Simulation summary

Dy2Ni2Hg (Cmmm)
functional: r²SCAN
volume: 19.7 Å³ per atom

Ca2MgPd2 (Immm)
functional: r²SCAN
net magnetic moment: 0.00 μB per atom

Li8As2Se (Immm)
functional: r²SCAN+rVV10
shear modulus: 33 GPa
Young's modulus: 78 GPa

NbMnP(210) surface (Pnma)
functional: r²SCAN
remark: on (210), next to Mn and Nb
energy of NH3's fragments side by side in r2SCAN: -1.68 eV

AcIr3Ga2 (P6/mmm), (11-21) surface
functional: the study of adsorption in HSE06 (starting from r²SCAN's structures)
adsorption energy of H by HSE06: -0.93 eV

orthorhombic calcium zirconium trioxide
functional: r²SCAN+rVV10
density: 4.65 g/cm³
cohesive energy: 7.00 eV/atom
measured: density = 4.621 g/cm³ (perovskite type, X-ray cell volume)

Ni2ZrGe (P63/mmc)
functional: r²SCAN
density: 8.20 g/cm³
energy above competing phases: 32 meV/atom
cohesive energy: 5.36 eV/atom
states at Fermi level: 0.64 per eV per atom

HfW2O8 (P213), neutral W vacancy, W-rich
functional: r²SCAN
formation energy: 13.07 eV

Ba4Zr3O10 (I4/mmm)
functional: HSE
calculated least direct gap: 4.89 eV

SrSnTeO6(0001) surface (P312)
functional: r²SCAN
remark: may be polar
surface energy: 2.09 J/m²

Ba2Sb2O7 (Imma)
functional: r²SCAN
remark: without LO-TO splitting
highest zone-center phonon frequency: 735 cm⁻¹

Co2Ni13 (P-1)
functional: r²SCAN
volume: 10.5 Å³ per atom

Co4In3Sn (R-3m)
functional: r²SCAN
largest atomic moment: 0.99 μB
magnetisation: 0.31 T
size of the spin polarisation at Fermi level: 12 %
lead of parallel spins over the best other order: 6 meV per magnetic atom

Pd5S8 (F-43m), (210) surface
functional: r²SCAN
work function: 5.13 eV

AgZn2InO4 (I-42m)
functional: r²SCAN
bulk modulus: 122 GPa

V2Ru3Be(20-21) surface (P-3m1)
functional: r²SCAN
surface energy: 3.33 J/m²

Ag2InBSe4 (I-4)
functional: r²SCAN, averaged at 300 K, over all directions
mean hole mass: 0.84 mₑ

MnCo5Al6 (Cmmm)
functional: r²SCAN
volume: 11.8 Å³ per atom

TbTh31 (Pm-3m)
functional: r²SCAN
formation energy: 0.01 eV per atom

YPdGe (Imm2)
functional: r²SCAN
shear modulus: 52 GPa
Young's modulus: 133 GPa

SnPOF7 (Pbca), Sb substitutional on Sn
functional: the study of a defect (r²SCAN+rVV10, along one configuration coordinate)
width of the defect's emission band at half its height, at 300 K: 0.84 eV
defect's Huang-Rhys factor: 59.8

TiNbSbO6 (P-1)
functional: r²SCAN
net magnetic moment: 0.00 μB per atom

Ta3AlN(130) surface (Cmcm)
functional: r²SCAN
surface energy: 1.84 J/m²

K2MgMoO2(AsO4)2(100) surface (P1), on: cation
functional: r²SCAN
remark: with the H2O and NH3 split
adsorption energy of H2O on a metal or metalloid ion less that of NH3: -0.67 eV

Y7Pt3 (P63mc), neutral Y vacancy, Y-rich
functional: r²SCAN
formation energy: 1.99 eV

La2MgO2Se2 (P-4m2)
functional: r²SCAN
formation energy: -2.85 eV per atom

Zr3Co8Cu (R3m)
functional: r²SCAN
largest atomic moment: 1.59 μB
magnetisation: 0.68 T
size of the spin polarisation at Fermi level: 40 %
lead of parallel spins over the best other order: 6.8 meV per magnetic atom

CuScTe2 (C2/m)
functional: r²SCAN+rVV10
net magnetic moment: 0.00 μB per atom

lithium metagermanate (Cmc21)
functional: HSE
calculated least direct gap: 5.78 eV
calculated band gap with spin-orbit coupling: 5.71 eV
density: 3.50 g/cm³
energy above competing phases: -37 meV/atom
measured: optical gap = 6.0 eV, density = 3.5 g/cm³ (single crystal, 293 K, ultrasonic velocity)

Ag2AlBS4 (I-4)
functional: an optimally tuned hybrid with spin-orbit coupling
calculated band gap: 3.67 eV

β1-trinickel silicide
functional: r²SCAN
volume: 10.4 Å³ per atom

Sr7Ge3O2(010) surface (Cmmm)
functional: RPBE
adsorption energy of N by RPBE: -0.05 eV